crystal  space group  case  measured  method  remark  result
potassium azide  P4/mmm, No. 123  -  -  DFT-LDA  -  hole effective mass (harmonic mean over directions) 1.620 m₀; elastic stiffness coefficient c11 52.44 GPa; elastic stiffness coefficient c12 9.65 GPa; elastic stiffness coefficient c13 18.28 GPa; elastic stiffness coefficient c33 119.5 GPa
Al2TaNbO8  Cm  -  -  GGA-PBE  -  hole effective mass (harmonic mean over directions) 2.815 m₀
ordered Cd₀.₅Zn₀.₅S  P4̄m2, No. 115  -  -  r2SCAN meta-GGA  -  hole effective mass (harmonic mean over directions) 0.381 m₀
ordered Sc₀.₈₇₅Al₀.₁₂₅N  C2/m, No. 12  -  -  r2SCAN meta-GGA  -  hole effective mass (harmonic mean over directions) 0.382 m₀
GaAlAsSb  R3m  -  -  GGA-PBEsol  -  hole effective mass (harmonic mean over directions) 0.106 m₀
Sr2ZrTiO6  Amm2  started as Amm2  -  GGA-PBE  doubtful  hole effective mass (harmonic mean over directions) 1.447 m₀
ordered LaGa₀.₅Al₀.₅O₃  C2/m, No. 12  biaxial ε_∥ = +0.5%, (001) plane  -  DFT-LDA  doubtful  hole effective mass (harmonic mean over directions) 1.488 m₀
ordered Sn₀.₂₅Si₀.₇₅O₂  C2/m, No. 12  biaxial ε_∥ = -0.5%, (100) plane  -  r2SCAN meta-GGA  -  hole effective mass (harmonic mean over directions) 1.335 m₀; energy relative to the unstrained structure 0.844 meV/atom; ⟨σ_∥⟩ (tension positive) -2.713 GPa
MgCdHgTe3  P3m1  -  -  GGA-PBEsol  -  hole effective mass (harmonic mean over directions) 0.088 m₀; Hill shear modulus 13.14 GPa; Young's modulus (Voigt–Reuss–Hill average) 35.50 GPa; elastic stiffness coefficient c11 62.17 GPa; elastic stiffness coefficient c12 31.73 GPa
zinc-blende GaP  F-43m  -  hole mass 0.5 m_e (298 K)  WC  -  hole effective mass (harmonic mean over directions) 0.188 m₀
CdCl2-type nickelous chloride  -  biaxial ε_∥ = -3%, (0001) plane  unstrained NiCl2 (CdCl2 type, R-3m): ordered moment 2.11 μB (for Ni)  PBE+D3(BJ)  -  hole effective mass (harmonic mean over directions) 1.153 m₀; maximum local spin moment 1.431 μB; energy relative to the unstrained structure 14.66 meV/atom; ⟨σ_∥⟩ (tension positive) -3.948 GPa
SnSi₂C₃  Cm, No. 8  biaxial ε_∥ = +1.5%, (001) plane  -  GGA-PBEsol  -  hole effective mass (harmonic mean over directions) 0.429 m₀
bismuth(III) bromide  P6₃22, No. 182  biaxial ε_∥ = -1.5%, (0001) plane  -  r²SCAN+D3(BJ)  -  hole effective mass (harmonic mean over directions) 2.048 m₀; energy relative to the unstrained structure 1.889 meV/atom; ⟨σ_∥⟩ (tension positive) -0.589 GPa
zinc-blende cadmium(II) telluride  F4̄3m, No. 216  under 2 GPa  CdTe (F-43m) at ambient pressure: hole mass 0.72 mₑ (of the heavy hole)  GGA-PBE  -  hole effective mass (harmonic mean over directions) 0.156 m₀
Zn2Sc2S5  P-3m1  -  -  DFT-LDA  -  hole effective mass (harmonic mean over directions) 1.016 m₀
Y2O2Te  I4/mmm  +1% biaxial strain in the (001) plane  -  GGA-PBE  -  hole effective mass (harmonic mean over directions) 0.421 m₀
Ba3CaTa2O9  P-3m1  -  -  GGA-PBEsol  doubtful  hole effective mass (harmonic mean over directions) 1.339 m₀
NaBiTiSnO₆  R3, No. 146  -  -  GGA-PBEsol  -  hole effective mass (harmonic mean over directions) 1.475 m₀
ordered Sn₀.₅Si₀.₅S₂  I4̄, No. 82  -  -  GGA-PBEsol  -  hole effective mass (harmonic mean over directions) 0.766 m₀; Hill shear modulus 12.18 GPa; Young's modulus (Voigt–Reuss–Hill average) 30.14 GPa; elastic stiffness coefficient c11 36.08 GPa; elastic stiffness coefficient c12 -0.38 GPa
KCdCO₃F  P6̄m2, No. 187  -  -  DFT-LDA  doubtful  hole effective mass (harmonic mean over directions) 6.054 m₀
In4SiO8  C2/m  at 1.5 GPa  -  mBJ  doubtful  hole effective mass (harmonic mean over directions) 6.088 m₀
YGa₂N₃ (yttrium gallium nitride)  P2₁/m, No. 11  -  -  GGA-PBE  -  hole effective mass (harmonic mean over directions) 0.863 m₀
ordered Hf₀.₇₅Zr₀.₂₅O₂  P1, No. 1  -  -  optB88-vdW  doubtful  hole effective mass (harmonic mean over directions) 2.453 m₀
Cs₂LiBiBr₆ (cesium lithium bismuth bromide)  Fm3̄m, No. 225  +1% [111] uniaxial strain, lateral dimensions fixed  -  PBE+D3  doubtful  hole effective mass (harmonic mean over directions) 1.190 m₀